Simulation summary

AM05 gives CsCl-type CsBr in Pm-3m a mean atomic volume of 40.8 Å^3/atom.
r²SCAN predicts that mullite-type Bi<sub>2</sub>Fe<sub>4</sub>O<sub>9</sub> has a Fe spin magnetic moment m<sub>s</sub> of 3.82 μ_B and an O spin magnetic moment m<sub>s</sub> of 0.20 μ_B. Experiment gives it an ordered moment of 3.52 μB (single crystal, for Fe, 15 K, single-crystal neutron diffraction).
G0W0 from HSE06 gives Tl<sub>2</sub>Hg<sub>3</sub>Se<sub>4</sub> in C2/c (using the r2SCAN-rVV10 relaxed structure) a computed direct band gap of 2.17 eV. In the lab, it shows an optical gap of 1.57 eV (at an unstated temperature).
LDA predicts that Dy<sub>3</sub>Ga<sub>5</sub>O<sub>12</sub> in Ia-3d has a high-frequency dielectric constant of 4.17.
LC-ωPBE gives orpiment (As<sub>2</sub>S<sub>3</sub>) (using the r2SCAN-rVV10 relaxed structure) a computed bandgap energy of 7.58 eV. When it is measured, the band gap is 2.7 eV (monoclinic alpha (orpiment), optical absorption).
vdW-DF-cx gives Ba(IO<sub>3</sub>)<sub>2</sub>·H<sub>2</sub>O in C2/c a heat of formation of -1.12 eV atom⁻¹. Experiment gives it a formation enthalpy of -1337 kJ/mol for Ba(IO3)2(H2O) (monoclinic, 298 K).
LAK predicts that Pb4V2O4(Se2O5)(SeO3)4 in Fdd2 has a cell length a of 12.437 Å, a lattice parameter b of 25.285 Å and a lattice parameter c of 13.167 Å. As measured, it has a = 12.215, b = 25.029 Å (single crystal, 296 K, single-crystal X-ray diffraction, on the paper's own axes).
PBEsol, Reuss's bound at 300 K, on the crystal relaxed again in that gives rock salt NaBr a K<sub>0</sub> of 18 GPa. In experiments on it, the bulk modulus is 20.3 GPa (isothermal, static compression).
PBEsol, at 300 K with vibrations, on the crystal relaxed again in that gives ZB InAs a mean atomic volume of 28.4 Å^3/atom. Experimentally, it has a volume of 27.79 Å³/atom (diffraction).
HSEsol gives Ni<sub>3</sub>TeO<sub>6</sub> in R3 a Ni spin magnetic moment m<sub>s</sub> of 1.70 μ_B. When it is measured, the ordered moment is 2.03 μB (for Ni, neutron powder diffraction).
optB88-vdW predicts that fluorite CdF<sub>2</sub> in Fm-3m has a cell length a of 5.433 Å. In the lab, CdF2 (Fm-3m) shows a = 5.388 Å.
rVV10 gives NaSb in P21/c a computed direct band gap of 0.50 eV. As measured, it has a band gap of 0.8 eV (monoclinic, approximate).
r²SCAN0 predicts that zircon-type DyVO<sub>4</sub> (remark: 4f levels left out) has a computed bandgap energy of 5.68 eV. Measurements on it find a band gap of 3.65 eV (powder, diffuse reflectance).
LDA predicts that β-pyrochlore KOs<sub>2</sub>O<sub>6</sub> has a net magnetization of 0.00 μ_B/atom.
r²SCANh gives RuGa<sub>2</sub> in Fddd a cell length a of 4.709 Å, a lattice parameter b of 8.156 Å and a lattice parameter c of 8.663 Å. Experiment gives it a = 8.19, c = 8.712 Å (orthorhombic TiSi2 type, ceramic, powder XRD, on the paper's own axes).
PBE0 gives chalcopyrite LiGaTe<sub>2</sub> (using the r2SCAN-rVV10 relaxed structure) a computed direct band gap of 3.27 eV. As measured, LiGaTe2 (I-42d) has a band gap of 2.31 eV (chalcopyrite).
MS2 gives tetragonal CsAuI<sub>3</sub> perovskite a heat of formation of -0.75 eV atom⁻¹.
HSE06 gives Rb<sub>2</sub>CuVS<sub>4</sub> in Fddd a cell length a of 5.462 Å, a lattice parameter b of 13.579 Å and a lattice parameter c of 23.806 Å. As measured, it has a = 5.448, b = 13.31, c = 23.431 Å (X-ray diffraction, on the paper's own axes).
rev-vdW-DF2 predicts that MnPSe3 in R-3 has a cell length a of 6.349 Å and a lattice parameter c of 19.764 Å. When it is measured, a = 6.38, c = 20.023 Å (295 K, powder X-ray diffraction).
PBEsol gives hexagonal WC in P-6m2 a K<sub>0</sub> of 410 GPa. In experiments on WC (P-6m2), the bulk modulus is 384 GPa (multi-anvil XRD equation of state).
revTPSS predicts that Tl<sub>2</sub>S in R3 has a computed direct band gap of 1.13 eV. As measured, it has a band gap of 1.12 eV (anti-CdI2-type superstructure, optical absorption).
r²SCAN gives cubic Laves phase NbCo<sub>2</sub> a Nb spin magnetic moment m<sub>s</sub> of 0.28 μ_B.
PBE predicts that B1 KCl has a G<sub>iso</sub> of 9.26 GPa, an E (polycrystalline average) of 23.4 GPa, a ν<sub>iso</sub> of 0.263, a C11 of 36.5 GPa, a C12 of 6.4 GPa and a C13 of 6.4 GPa. Experimentally, KCl (Fm-3m) has a shear modulus of 9.4 GPa (295 K, Voigt-Reuss-Hill average of measured elastic constants), a Young's modulus of 23 GPa (polycrystal, 298 K), a Poisson's ratio of 0.27 (sylvite, isotropic polycrystal average), a C11 of 40.7 GPa (cubic, 298 K) and a C12 of 6.9 GPa (sylvite, single crystal, 298 K).
r²SCAN+D3 predicts that alpha-Ta has a G<sub>iso</sub> of 69.4 GPa, an E (polycrystalline average) of 187 GPa, a ν<sub>iso</sub> of 0.350, a C11 of 284 GPa, a C12 of 171 GPa and a C13 of 171 GPa. When it is measured, the shear modulus is 68.7 GPa (single crystal, resonant ultrasound spectroscopy), the Young's modulus is 185 GPa (annealed), the Poisson's ratio is 0.34 (polycrystal, 295 K), the C11 is 266 GPa (bcc) and the C12 is 158.16 GPa (bcc).
r²SCAN predicts that 1:2 ordered perovskite Ba<sub>3</sub>MgNb<sub>2</sub>O<sub>9</sub> has a high-frequency dielectric constant of 4.46.
LDA predicts that alpha-GaN has a C33 of 410 GPa, a C44 of 96.7 GPa and a C66 of 115 GPa. As measured, it has a C33 of 398 GPa (wurtzite), a C44 of 105 GPa (wurtzite) and a C66 of 123 GPa (give or take 10).
LAK predicts that BaCuTeF in P4/nmm has a cell length a of 4.481 Å and a lattice parameter c of 9.595 Å. When BaCuTeF (P4/nmm) is measured, a = 4.43, c = 9.371 Å (cell quoted from ICSD entry 245624).
r²SCAN gives Ba<sub>5</sub>Nb<sub>4</sub>O<sub>15</sub> in P-3m1 a cohesive energy (E<sub>c</sub>) of 6.48 eV atom⁻¹.
revPBE+D3 gives B1 LaSb a heat of formation of -1.24 eV atom⁻¹. Experiment gives it a formation enthalpy of -261.1 kJ/mol (300 K, direct-reaction isoperibol calorimetry).
PBEsol predicts that Ni3Sn4 in C2/m has a heat of formation of -0.28 eV atom⁻¹. As measured, it has a formation enthalpy of -168 kJ/mol (298 K).
r²SCAN+D4 gives Ba<sub>2</sub>B<sub>6</sub>O<sub>9</sub>(OH)<sub>4</sub> in P2<sub>1</sub> a cell length a of 6.806 Å, a lattice parameter b of 8.700 Å, a lattice parameter c of 8.432 Å and a lattice angle β of 100.61 degrees.
HSEsol predicts that WCl<sub>4</sub> in C2/m has a mean atomic volume of 25.2 Å^3/atom.